| compound | symmetry | case | method | remark | result | experimental value |
|---|---|---|---|---|---|---|
| SrAg2GeS4 | I222 | - | r2SCAN | - | lowest formation energy of an AB + BA antisite defect pair 0.86 eV | - |
| Mg4GaAl3Cr4S16 | P2/m | - | r2SCAN | - | bulk modulus K 87 GPa | - |
| Cu3Ag4 | I4/mmm | (001) surface | RPBE | - | work function 4.04 eV | - |
| monoclinic Mo2Sm2C3 | P21/c, no. 14 | - | r2SCAN | - | G-modulus 73 GPa; Young's modulus 189 GPa | - |
| tetragonal AlGaAg2Te4(101) surface | I-4, no. 82 | - | r2SCAN+rVV10 | - | surface energy 0.42 J m-2 | - |
| arsenopyrite-type RuSbTe | P21/c, no. 14 | - | r2SCAN+rVV10, with faces that a learned potential relaxed and DFT didn't | - | formation energy of a 5 nm nanoparticle from MLIP-relaxed slabs (no DFT relaxation) -0.124 eV/atom | - |
| cubic In3TeS3 | I-43m, no. 217 | - | r2SCAN | - | bulk modulus K 53 GPa | - |
| GdRh | Pm-3m | - | r2SCAN | - | calculated energy band gap 0.00 eV | - |
| orthorhombic Ga8La3 | Immm, no. 71 | H_i defect | r2SCAN | - | single-atom hydrogen binding energy in the host 0.33 eV; relaxation volume of one H interstitial -0.2 Å³; change in total magnetization of the cell upon insertion of one H atom 0.00 μB | - |
| trigonal PdTeSe | P3m1, no. 156 | - | optB86b-vdW | - | net magnetic moment μ 0.00 μ_B/atom | - |
| PrMnO4 | P21/c | - | r2SCAN | - | atomic volume 13.4 A^3/atom | - |
| tetragonal ordered ZnSe0.2S0.8 | I-4m2, no. 119 | - | r2SCAN+rVV10 | - | crystallographic density Dx 4.45 g/cm³; decomposition energy ΔEd (compound minus competing phases) 6 meV/atom; cohesive energy 3.28 eV/atom | - |
| cubic Ta3HfN6 | Ia-3, no. 206 | - | r2SCAN | - | net magnetic moment μ 0.00 μ_B/atom | - |
| trigonal barium cobalt niobate | P-3m1, no. 164 | - | r2SCAN+U | - | net magnetic moment μ 0.00 μ_B/atom | saturation moment per atom 0.14 μB (powder, in a saturating field, 0.64 K, high-field VSM) |
| tetragonal Ga2Cu2Sm(103) surface | I4/mmm, no. 139 | slab: large | r2SCAN | - | r2SCAN-calculated adsorption energy E_ads for H2O -0.81 eV; r2SCAN-calculated adsorption energy E_ads for NH3 -0.99 eV; r2SCAN adsorption energy difference (H2O minus NH3) 0.177 eV | - |
| tetragonal Cd2GeS4 | I-42m, no. 121 | - | r2SCAN | - | E_form -0.64 eV/atom | - |
| rhombohedral BeCd4Te5 | R3m, no. 160 | - | HSE06 | - | calculated direct band gap 1.78 eV | - |
| monoclinic Pt2YLi3 | C2/m, no. 12 | - | r2SCAN | - | bulk modulus K 62 GPa | - |
| monoclinic ordered Ba0.5Sr0.5O2 | C2/m, no. 12 | - | r2SCAN | - | crystallographic density Dx 4.98 g/cm³; decomposition energy ΔEd (compound minus competing phases) 40 meV/atom | - |
| orthorhombic SrBaSiS4 | Pnma, no. 62 | - | HSE06 | - | calculated energy band gap 3.94 eV | - |
| orthorhombic GaTi2Ge3 | Amm2, no. 38 | - | r2SCAN | - | atomic volume 15.9 A^3/atom | - |
| Sr2Pd | Pnma | - | r2SCAN | - | E_form -0.41 eV/atom | - |
| Au3SnP7 | P21/m | interstitial H | the study of a defect (r2SCAN, against HSE06's band edges) | - | ΔHf of the defect at EF = E_VBM + Eg/2 in its most favorable growth limit 1.53 eV | - |
| Hg3CdS4 | I-42m | (001) surface | band alignment in G0W0 (on r2SCAN's bands) | - | IP (G0W0) 6.28 eV; E_vac − E_CBM (G0W0, most stable face) 5.65 eV | - |
| triclinic CaAsP2 | P-1, no. 2 | - | r2SCAN | - | G-modulus 31 GPa; Young's modulus 77 GPa | - |
| Cs3As2Br9 | P-3m1 | neutral Br vacancy, Br-rich | r2SCAN+rVV10 | - | ΔEf 1.91 eV | - |
| orthorhombic BaKPS4(101) surface | Pnma, no. 62 | - | r2SCAN+rVV10 | about 0.7 eV more on a face of like energy | electron affinity (semilocal DFT) 2.41 eV; ionization potential (semilocal DFT) 4.97 eV | - |
| rock-salt HfC | Fm-3m | (100) surface | RPBE | on (100), with the saddle 0.02 eV below the gas | RPBE energy barrier for dissociative chemisorption of H2O(g) 0.00 eV | - |
| monoclinic Hg4BiS2Cl5 | P21, no. 4 | - | HSE06 | - | calculated energy band gap 3.26 eV | band gap 2.52 eV (powder, diffuse reflectance) |
| orthorhombic Dy2BaO4 | Pnma, no. 62 | - | r2SCAN | 4f moments left out | net magnetic moment μ 0.00 μ_B/atom | - |
| tetragonal Ga2GeTe | I-42d, no. 122 | - | r2SCAN | - | effective electron mass mn* in the direction of lowest mass 0.05 mₑ; electron effective mass in the heaviest direction 0.06 mₑ; CB to CB+1 separation ΔE at the CBM k-point 0.65 eV; closest approach in energy of the next band to the lowest conduction band in the vicinity of the CBM 0.56 eV; energy separation between the CBM and the opposite-spin conduction band edge 0.00 eV; hole effective mass in the lightest direction 0.30 mₑ | - |
| rhombohedral Rh3NiMg4 | R-3m, no. 166 | - | r2SCAN | - | G-modulus 62 GPa; Young's modulus 159 GPa | - |